Compound & Symmetry & Functional & Remark & Magnetization M [μB/atom] & experimental value \\
\hline
Au₅PrZn & P4₂/mmc, no. 131 & DFT-r2SCAN & 4f moments left out & 0.00 & - \\
MgHPO$_{3}$·H$_{2}$O & Pmn2$_{1}$, No. 31 & DFT-PBE & - & 0.00 & - \\
TlScAlF$_{7}$ & P$\bar{1}$, No. 2 & r2SCAN+rVV10 & - & 0.00 & - \\
Ta$_{2}$MoRe & Fm$\bar{3}$m, No. 225 & DFT-r2SCAN & - & 0.00 & - \\
LiBaMnSb2 & I-4m2 & DFT-r2SCAN & - & 0.80 & - \\
GdBO3 & Pbcm & DFT-PBE & - & 0.00 & GdBO3 (C2/c): saturation moment per atom = 1.32 μB (powder, 2 K, magnetisation saturated in 9 T) \\
ZnSi$_{2}$S$_{5}$ & C222, No. 21 & DFT-r2SCAN & - & 0.00 & - \\
YCr$_{3}$B$_{4}$S$_{12}$ & R32, No. 155 & DFT-PBE & - & 0.00 & - \\
KBaTe4 & I422 & DFT-r2SCAN & - & 0.00 & - \\
hexagonal Laves phase GdOs$_{2}$ & - & DFT-r2SCAN & - & 2.22 & saturation moment per atom = 2.24 μB \\
Na6MgTiO4(N3)4 & P2/m & r2SCANh & - & 0.00 & - \\
Ca3Au3Sb4 & I-43d & DFT-PBE & - & 0.00 & - \\
CaTmNiGe$_{3}$ & Pmmn, No. 59 & DFT-r2SCAN & 4f moments left out & 0.00 & - \\
MgTiRh$_{2}$ & Fm$\bar{3}$m, No. 225 & DFT-r2SCAN & - & 0.00 & - \\
ordered Hf$_{0.5}$Zr$_{0.5}$As$_{2}$ & P2$_{1}$/m, No. 11 & DFT-r2SCAN & - & 0.00 & - \\
Rb2MoO4 & Fddd & DFT-r2SCAN & - & 0.00 & - \\
NiMnS$_{2}$ & Pnnm, No. 58 & DFT-r2SCAN & - & 0.00 & - \\
RbCoO$_{2}$ & P2$_{1}$, No. 4 & r2SCAN+U & - & 0.00 & - \\
AgBiTe$_{2}$ & R$\bar{3}$m, No. 166 & r2SCAN+D4 & - & 0.00 & - \\
delafossite CuCoO$_{2}$ & R$\bar{3}$m, No. 166 & DFT-PBEsol & - & 0.00 & - \\
LuHf$_{4}$Ga$_{4}$As & Pmmn, No. 59 & DFT-r2SCAN & - & 0.00 & - \\
Mn$_{2}$Nb$_{2}$O$_{9}$ & P1, No. 1 & r2SCAN+U & - & 0.00 & - \\
Li$_{2}$Cu$_{5}$S$_{5}$ & R3m, No. 160 & DFT-r2SCAN & - & 0.00 & - \\
RaBaHf2O6 & P4/mmm & DFT-r2SCAN & - & 0.00 & - \\